| Crystal | Space group | Case | Method | Remark | Result | experiment |
|---|---|---|---|---|---|---|
| trigonal ordered Si0.5Ge0.5 | P-3m1, trigonal | ε_[0001] = -3%, uniaxial | PET-OMat-S (machine-learned potential) | - | wavenumber of the lowest-lying optical phonon at the Brillouin zone centre (negative if imaginary) 64.86 cm-1 | - |
| cubic SnO | Fm-3m, cubic | - | PET-OMat-S (machine-learned potential) | - | longitudinal sound velocity vl (polycrystalline) 4.649 km s⁻¹; aggregate shear-wave velocity VS 2.225 km s⁻¹; Debye temperature from elastic wave velocities 291.0 K | SnO (amorphous): Debye temperature = 181 K (from Mössbauer recoil-free fraction, Mössbauer spectroscopy) |
| Sn2Ge2SeTe3 | Cm | - | PW91 | doubtful: the gap is so narrow that the bands may be inverted | conduction-band effective mass 0.21 m₀ | - |
| Zr2SiO3 | P-6m2 | - | PBE | - | theoretical energy gap 0.00 eV | - |
| orthorhombic Ta2NbC3 | Immm, orthorhombic | - | LAK | - | electronic DOS in a window of about ±0.2 eV centered on the Fermi energy 0.298 states/eV per atom | - |
| trigonal MoTaSe2Te2 | P3m1, trigonal | - | PET-OMat-S (machine-learned potential) | doubtful: it includes the strain energy of another functional's geometry | E_form -0.50 eV per atom | - |
| orthorhombic NaVFeF7 | Cmcm, orthorhombic | - | PBE+U | - | E_form -2.91 eV per atom | - |
| NaCl-type RbBr | - | - | PBE | - | conduction-band effective mass 0.39 m₀ | - |
| monoclinic LiFeOF2 | C2/c, monoclinic | - | r²SCAN | - | largest local magnetic moment (spin contribution) 4.200 μB | - |
| skutterudite IrSb3 | - | ε_[111] = -0.8%, uniaxial | PBEsol | - | mean atomic volume 24.9 Å3/atom | unstrained IrSb3 (Im-3): volume = 24.73 Å³/atom (diffraction) |
| monoclinic PtP2 | C2/c, monoclinic | - | PBE | doubtful: the gap is so narrow that the bands may be inverted | hole eff. mass (directional harmonic avg.) 0.609 m₀ | - |
| trigonal ordered Ga0.75Al0.25P0.25Sb0.75 | P3m1, trigonal | - | PBE | - | mean atomic volume 27.8 Å3/atom | - |
| rhombohedral ordered In0.5GaAl0.5O3 | R3, rhombohedral | ε_[1-100] = -3%, uniaxial | MACE-MPA-0 (machine-learned potential) | - | mean atomic volume 10.3 Å3/atom | - |
| cubic PdTe2 | Pa-3, cubic | pressure: 3 GPa | PBEsol | - | wavenumber of the lowest-lying optical phonon at the Brillouin zone centre (negative if imaginary) 52.91 cm-1 | - |
| orthorhombic LuCoSi2 | Immm, orthorhombic | - | PBE | - | net magnetization 0.00 μ_B/atom | - |
| Sn2AsPCl2 | - | freestanding sheet | PBEsol | - | hole eff. mass (directional harmonic avg.) 0.205 m₀ | - |
| orthorhombic ScIn2N3 | Cmc2_1, orthorhombic | ε_[001] = -0.5%, uniaxial | PBEsol | - | theoretical smallest direct gap 1.763 eV | - |
| monoclinic ordered WS1.25Se0.75 | Pm, monoclinic | - | GW (G₀W₀@PBE) | - | theoretical smallest direct gap 1.543 eV | - |
| Li5BiO | F-43m | - | PBE | doubtful: the gap is so narrow that the bands may be inverted | conduction-band effective mass 0.03 m₀ | - |
| orthorhombic FeCo2NiB2 | Fmm2, orthorhombic | biaxial ε∥ = -2%, (100) plane | PET-OMat-S (machine-learned potential) | - | strain energy 8.940 meV atom⁻¹; average in-plane stress (σxx + σyy)/2 (tensile > 0) -8.291 GPa | - |
| Ag2HfMoF12 | Cmmm | - | r²SCAN | doubtful: it includes the strain energy of another functional's geometry | E_form -2.72 eV per atom | - |
| monoclinic SnBr4 | P2_1/c, monoclinic | - | GLLB-SC | - | conduction-band effective mass 0.81 m₀ | - |
| tetragonal AuCuCl2 | P4/mmm, tetragonal | - | PBEsol | - | theoretical energy gap 0.16 eV | - |
| trigonal Pb4ZnSnTe6 | P-3m1, trigonal | - | PBEsol | doubtful: it includes the strain energy of another functional's geometry | E_form -0.29 eV per atom | - |